Calculated properties

crystal & symmetry & system & experimental value & functional & remark & ionization potential [eV] \\
\hline
α-quartz SiO$_{2}$ & - & (0001) slab, thickness t = 5.5 Å & SiO2 (amorphous): ionisation energy 9.4 eV & HSE06@PBE & - & 9.6 \\
Ga$_{3}$P$_{2}$As & P3m1 & (11$\bar{2}$0) slab, thickness t = 3.9 Å & - & HSE06@PBE & - & 5.9 \\
ordered Sc$_{0.75}$In$_{0.25}$N & I4/mmm & (100) slab, thickness t = 9.0 Å & - & AM05 & - & 3.7 \\
WSe$_{2}$ & - & isolated sheet & - & HSE06@PBE & - & 5.2 \\
ordered InSe$_{0.5}$S$_{0.5}$ & Cm & isolated sheet, number of layers: 3 & - & DFT (LDA) & - & 5.8 \\
BaLa2Cl8 & C2/m & (100) surface, 4.2 Å film & - & DFT-PBEsol & - & 7.3 \\
ordered Ge$_{0.5}$Si$_{0.5}$O$_{2}$ & P$\bar{4}$2$_{1}$m & (001) slab, thickness t = 11.2 Å & - & DFT-PBEsol & - & 6.4 \\
ordered Cs$_{0.5}$Rb$_{0.5}$CuO$_{2}$ & Amm2 & (010) slab, thickness t = 7.6 Å & - & DFT-PBEsol & - & 3.7 \\
α-SnO & - & isolated sheet, 1 ML & SnO (P4/nmm): ionisation energy 4.65 eV (film, p-type, measured in air, photoelectron spectroscopy in air) & DFT (LDA) & - & 5.6 \\
MgInAlO4 & R3m & (11-20) surface, 5.0 Å film & - & PBE0 & - & 7.0 \\
CdTe & - & (110) slab, thickness t = 9.4 Å & ionisation energy 5.78 eV ((110) face) & DFT (LDA) & - & 5.5 \\
MgTiO$_{3}$ & - & film, in (0001) orientation,, roughly 9 angstroms thick & - & HSE03 & - & 6.9 \\
Si$_{3}$Ge$_{2}$Sn & Imm2 & (010) slab, 4.0 Å film with H-terminated surfaces & - & PW91 & - & 4.8 \\
Sr$_{3}$As$_{4}$ & Fdd2 & (010) slab, thickness t = 13.3 Å & - & rev-vdW-DF2 & - & 3.5 \\
beta-MnO$_{2}$ & - & (100) slab, thickness t = 4.5 Å & - & DFT-PBEsol & not the ground state & 6.7 \\
zinc-blende InP & F-43m & (110) surface, 12.4 Å film & ionisation energy 5.85 eV ((110) face, photoemission) & PBE0@PBE & - & 5.9 \\
HfSiSe & P4/nmm & (100) surface, 3.6 Å film & - & DFT-PBEsol & - & 4.9 \\
3R-MoSe$_{2}$ & - & isolated sheet, number of layers: 2 & - & MS2 & doubtful & 5.3 \\
GaSe & - & neutral V$_{Se}$ center in a sheet, 36-atom simulation cell, biaxially strained in-plane by +2% & - & PBE+D3 & - & 5.5 \\
YCoO$_{3}$ & R$\bar{3}$c & (11$\bar{2}$0) slab, thickness t = 7.9 Å & - & DFT (LDA) & - & 5.5 \\
ordered In$_{0.75}$Al$_{0.25}$P & Cm & (010) slab, thickness t = 10.3 Å & - & r2SCAN+rVV10 & - & 5.6 \\
Cu$_{2}$O & Pn$\bar{3}$m & (111) slab, thickness t = 9.8 Å & ionisation energy 5.62 eV (cuprite, simple cubic, (111) face, 300 K, photoemission with 6 eV laser light) & LAK & - & 4.9 \\
Hf$_{3}$S$_{5}$Se & Cm & isolated sheet, 1 ML & - & rVV10 & - & 6.1 \\
SnGeSi4 & P3m1 & (11-20) surface, 6.1 Å film, hydrogen-capped & - & DFT (LDA) & - & 4.9 \\